DFT results

compound	symmetry	case	method	remark	top optical phonon [cm⁻¹]	experiment
MgAg2SiSe4	No. 82	at the lattice parameters of MgAg2SiS4	r2SCAN meta-GGA	without LO-TO splitting	460	-
nickel monosilicide	No. 129	-	r2SCAN meta-GGA	without LO-TO splitting	422	NiSi (Pnma): highest zone-centre phonon = 398 cm⁻¹ (film, Raman scattering at room temperature)
BaCu2SiS4	No. 121	at the lattice parameters of SrCu2SiS4	r2SCAN meta-GGA	without LO-TO splitting	539	-
In5GaS8	I-4	+2% uniaxial strain along [110]	r2SCAN meta-GGA	without LO-TO splitting	322	-